DFT results

When Ge<sub>2</sub>ZnS<sub>2</sub>Te (P3m1) (on the lattice of Ge2SnS2Te) is calculated with r²SCAN, the frequency of the lowest Γ-point optical mode (negative values denote imaginary frequencies) is 33.15 cm-1.

When ZnPtHfMg (F-43m) (at 15 GPa) is calculated with r²SCAN, the frequency of the lowest Γ-point optical mode (negative values denote imaginary frequencies) is 122.8 cm-1.

When BiZnCsF<sub>6</sub> (P312) (-1.5% biaxial strain in the (10-10) plane, other dimensions held) is calculated with GGA-PBEsol, the frequency of the lowest Γ-point optical mode (negative values denote imaginary frequencies) is -46.91 cm-1, the mean high-frequency relative permittivity is 2.365 and the polarization-averaged long-wavelength refractive index is 1.538.

When Co<sub>3</sub>Si (P6<sub>3</sub>/mmc) (+1.2% uniaxial strain along [0001]) is calculated with PET-MAD-S 1.6 (machine-learned potential), the frequency of the lowest Γ-point optical mode (negative values denote imaginary frequencies) is 76.06 cm-1.

We ran r²SCAN on Ru4Al3In9 (P1) (+1.2% biaxial strain in the (001) plane) and found that its frequency of the lowest Γ-point optical mode (negative values denote imaginary frequencies) is 47.71 cm-1.

When PdTiZr (P4/nmm) (+1.6% biaxial strain in the (001) plane, other dimensions held) is calculated with r²SCAN, the frequency of the lowest Γ-point optical mode (negative values denote imaginary frequencies) is 77.16 cm-1.

When Sr4Ga6O12Te (I-43m) is calculated with GGA-PBEsol, the frequency of the lowest Γ-point optical mode (negative values denote imaginary frequencies) is -40.27 cm-1, the mean high-frequency relative permittivity is 3.357, the polarization-averaged long-wavelength refractive index is 1.832 and the optical birefringence (extraordinary minus ordinary) is 0.000.

We ran rVV10 on PtS<sub>2</sub> (P6<sub>3</sub>mc) and found that its frequency of the lowest Γ-point optical mode (negative values denote imaginary frequencies) is 27.49 cm-1, its direction-averaged lattice contribution to the thermal conductivity at 300 K is 71.77 W m⁻¹ K⁻¹, its lattice thermal conductivity perpendicular to the c axis at 300 K is 105.9 W m⁻¹ K⁻¹ and its isotopically pure lattice thermal conductivity κ<sub>pure</sub> at 300 K, averaged over x, y and z is 74.82 W m⁻¹ K⁻¹. Experimentally, PtS2 (P-3m1) has a thermal conductivity of 85.6 W/(m K) (film, 4 nm, in the basal plane, 295 K, optothermal Raman).

When WCd<sub>2</sub>MgO<sub>6</sub> (R3) (+4.5% shear strain between [0001] and [11-20]) is calculated with r²SCAN, the frequency of the lowest Γ-point optical mode (negative values denote imaginary frequencies) is 44.49 cm-1, the mean high-frequency relative permittivity is 4.902 and the polarization-averaged long-wavelength refractive index is 2.214.

When Cd<sub>2</sub>Ag<sub>2</sub>Sr<sub>3</sub>P<sub>4</sub> (P-3m1) is calculated with GGA-PBEsol, the frequency of the lowest Γ-point optical mode (negative values denote imaginary frequencies) is 46.50 cm-1.

We ran PET-MAD-S 1.6 (machine-learned potential) on AuAgBeGeS<sub>4</sub> (I-4) and found that its frequency of the lowest Γ-point optical mode (negative values denote imaginary frequencies) is -54.14 cm-1.

We ran MACE-MPA-0 (machine-learned potential) on Al<sub>2</sub>Ir<sub>2</sub>LaB (P4/mmm) and found that its frequency of the lowest Γ-point optical mode (negative values denote imaginary frequencies) is 18.63 cm-1.

When AgCuGeS<sub>2</sub>Te (Cm) (+3% biaxial strain in the (010) plane) is calculated with GGA-PBEsol, the frequency of the lowest Γ-point optical mode (negative values denote imaginary frequencies) is 43.28 cm-1.

When ordered In<sub>0.25</sub>Ga<sub>0.25</sub>Al<sub>0.5</sub>N (R-3m) (-1% uniaxial strain along [0001]) is calculated with r²SCAN, the frequency of the lowest Γ-point optical mode (negative values denote imaginary frequencies) is 123.0 cm-1, the direction-averaged lattice contribution to the thermal conductivity at 300 K is 11.73 W m⁻¹ K⁻¹, the lattice thermal conductivity perpendicular to the c axis at 300 K is 12.77 W m⁻¹ K⁻¹, the lattice thermal conductivity in the c direction at 300 K is 9.666 W m⁻¹ K⁻¹ and the isotopically pure lattice thermal conductivity κ<sub>pure</sub> at 300 K, averaged over x, y and z is 11.77 W m⁻¹ K⁻¹.

When ordered Hg<sub>0.25</sub>Zn<sub>0.75</sub>S<sub>0.75</sub>Se<sub>0.25</sub> (R3m) is calculated with GGA-PBEsol, the frequency of the lowest Γ-point optical mode (negative values denote imaginary frequencies) is 28.35 cm-1.

We ran r²SCAN on stannite Cu2ZnGeSe4 (I-42m) (-2% biaxial strain in the (001) plane) and found that its frequency of the lowest Γ-point optical mode (negative values denote imaginary frequencies) is 61.54 cm-1.

We ran r²SCAN on AlZr<sub>2</sub>C (P6<sub>3</sub>/mmc) (on the lattice of Nb2AlC) and found that its frequency of the lowest Γ-point optical mode (negative values denote imaginary frequencies) is 83.69 cm-1.

When Pd<sub>4</sub>S (P-42<sub>1</sub>c) is calculated with PET-OMat-S (machine-learned potential), the frequency of the lowest Γ-point optical mode (negative values denote imaginary frequencies) is 44.76 cm-1.

We ran GGA-PBEsol on CaIn2SnO6 (R3) (+0.75% biaxial strain in the (10-10) plane) and found that its frequency of the lowest Γ-point optical mode (negative values denote imaginary frequencies) is 128.6 cm-1, its mean high-frequency relative permittivity is 4.574 and its polarization-averaged long-wavelength refractive index is 2.139.

When Al<sub>3</sub>ZnSc<sub>2</sub> (R-3m) (+1.5% biaxial strain in the (0001) plane) is calculated with r²SCAN, the frequency of the lowest Γ-point optical mode (negative values denote imaginary frequencies) is 117.8 cm-1.

We ran r²SCAN on SrCa2O3 (P-3m1) and found that its frequency of the lowest Γ-point optical mode (negative values denote imaginary frequencies) is 120.0 cm-1, its direction-averaged lattice contribution to the thermal conductivity at 300 K is 9.259 W m⁻¹ K⁻¹, its lattice thermal conductivity perpendicular to the c axis at 300 K is 9.762 W m⁻¹ K⁻¹, its lattice thermal conductivity in the c direction at 300 K is 8.252 W m⁻¹ K⁻¹ and its isotopically pure lattice thermal conductivity κ<sub>pure</sub> at 300 K, averaged over x, y and z is 9.343 W m⁻¹ K⁻¹.

When SrCuSn3 (I4mm) is calculated with HSE, the frequency of the lowest Γ-point optical mode (negative values denote imaginary frequencies) is 58.62 cm-1.

When HgPdTl<sub>2</sub>I<sub>6</sub> (C2/m) is calculated with r²SCAN, the frequency of the lowest Γ-point optical mode (negative values denote imaginary frequencies) is 14.50 cm-1, the mean high-frequency relative permittivity is 5.563 and the polarization-averaged long-wavelength refractive index is 2.359.

When BSeF (P3m1) is calculated with PET-MAD-S 1.6+D3(BJ) (machine-learned potential), the frequency of the lowest Γ-point optical mode (negative values denote imaginary frequencies) is 210.4 cm-1, the direction-averaged lattice contribution to the thermal conductivity at 300 K is 17.30 W m⁻¹ K⁻¹, the lattice thermal conductivity perpendicular to the c axis at 300 K is 25.07 W m⁻¹ K⁻¹, the lattice thermal conductivity in the c direction at 300 K is 1.766 W m⁻¹ K⁻¹ and the isotopically pure lattice thermal conductivity κ<sub>pure</sub> at 300 K, averaged over x, y and z is 18.08 W m⁻¹ K⁻¹.